SnZn₄Se₅ (Imm2, no. 44), (001)-plane biaxial strain: +0.5% by HSE06 → calculated band-gap energy 1.42 eV
Th2NAsO (P3m1), +1.5% biaxial strain in the (0001) plane, other dimensions held by r2SCAN+D3(BJ)-ATM → strain energy 8.396 meV/atom, ⟨σ∥⟩ (tension positive) 4.349 GPa
HfMnRuRh (F4̄3m, no. 216) by PBEsol → V/N 15.0 Å³/atom
HfZr₂Cu (P4/mmm, no. 123) by BEEF-vdW → mean density of states in a window of roughly ±0.4 eV centred on EF 0.922 states/eV per atom
Mg₃Au₄Sn (Im3̄m, no. 229) by r²SCAN → mean density of states in a window of roughly ±0.2 eV centred on EF 0.283 states/eV per atom
Sr₂IrNi₂ (Immm, no. 71) by PET-OMat-S (machine-learned potential) → bulk modulus K 60 GPa
GaAg₃ (Pm3̄m, no. 221) by PBEsol → mean density of states in a window of roughly ±0.2 eV centred on EF 0.309 states/eV per atom
Mg₂CdZn₂Se₅ (R3m, no. 160), (0001)-plane biaxial strain: +1.5% by r²SCAN → (0001) out-of-plane strain -1.069 %
MnFe2Si (Fm-3m), +2.4% shear strain between [110] and [001] by v2-sregTM → magnetic moment per atom 0.75 μ_B/atom [lab value: unstrained MnFe2Si (Fm-3m): saturation moment per atom = 0.575 μB (saturation magnetization)]
LaCa₄Mg (P4/mmm, no. 123), with the lattice vectors of SrCa₄Mg by WC → mean density of states in a window of roughly ±0.2 eV centred on EF 1.636 states/eV per atom
BaMg2As2O8 (R-3), at 4.5 GPa by r²SCAN → low-frequency dielectric constant 8.3
Mg₇In (Fm3̄m, no. 225) by sX-LDA → mean density of states in a window of roughly ±0.2 eV centred on EF 0.418 states/eV per atom
TiIrRhSn (I-4m2) by r²SCAN → lattice parameter a 4.113 angstrom, c-axis length 7.386 angstrom, volumetric mass density 12.27 g/cm^3, ⟨dNN⟩ 2.764 angstrom
NiAsS₄ (C2/m, no. 12) by PBEsol+DMFT → largest persistent d-electron local moment in the paramagnet 0.214 Bohr magnetons, maximum equal-time d-shell moment 1.131 Bohr magnetons, mass enhancement m*/m 1.194
NiRe₂O₈ (P3̄m1, no. 164) by r2SCAN+rVV10+SOC → magnetic moment per atom 0.18 μ_B/atom
Ti₂Sn (I4/mmm, no. 139) by PBEsol → V/N 17.8 Å³/atom [lab value: Ti2Sn (P63/mmc): volume = 17.81 Å³/atom (diffraction)]
ScTiO (P4/nmm, no. 129) by HSE06 → bulk modulus K 161 GPa
CuAgIn₄ (P4/mmm, no. 123) by SevenNet-l3i5 (machine-learned potential) → V/N 23.8 Å³/atom
ordered In₀.₂₅Al₀.₇₅Sb (I4̄2m, no. 121), +2% equibiaxial strain in (100), other strain components zero by r²SCAN → strain energy 8.723 meV/atom, ⟨σ∥⟩ (tension positive) 2.175 GPa
Co₄Al₃Si (P4/mmm, no. 123) by PBEsol → min. optical phonon freq. at Γ (imag. as negative) 127.0 cm-1
Mo₄CoSi (I422, no. 97) by PBEsol (remark: without LO-TO splitting) → maximum zone-center phonon frequency (no LO-TO splitting) 444 cm-1
ordered MgTe₀.₂Se₀.₈ (Immm, no. 71) by PBEsol → enthalpy of formation -1.16 eV per atom
Na₂CdSTe (P3m1, no. 156) by HSE06 → calculated band-gap energy 2.19 eV
PtCu (Pmmn, no. 59), with the lattice vectors of PtPd by PBEsol → calculated band-gap energy 0.00 eV
In2Al3P5 (Imm2), on the lattice of In2Al3As5 by HISS → calculated Eg (direct) 2.495 eV
HfZrTiS₆ (Cm, no. 8) by r2SCAN+D3(BJ) → orientationally averaged effective hole mass (harmonic average) 0.714 m_0
HgRhNiIn (F4̄3m, no. 216) by MS-B86bl → V/N 16.0 Å³/atom
MgRhCuSn (F4̄3m, no. 216) by HSE03 → calculated band-gap energy 0.00 eV
SrTiNiAs₂ (I4̄m2, no. 119) by PBEsol → min. optical phonon freq. at Γ (imag. as negative) 94.34 cm-1
Ba₂Mg₂CuAg (Imma, no. 74) by r2SCAN+SOC (remark: doubtful: it includes the strain energy of another functional's geometry) → enthalpy of formation -0.10 eV per atom
Mg4Sb5As3 (P1) by r²SCAN → volumetric mass density 3.990 g/cm^3, ⟨dNN⟩ 2.634 angstrom, lattice parameter a 5.981 angstrom, unit-cell edge length b 6.012 angstrom, c-axis length 10.77 angstrom, mean separation ⟨d⟩ between antimony and its 4 closest neighbors 2.773 angstrom
RuN2 (Pnnm), at 9 GPa by PET-OMAD-S (machine-learned potential) (remark: without LO-TO splitting) → maximum zone-center phonon frequency (no LO-TO splitting) 1017 cm-1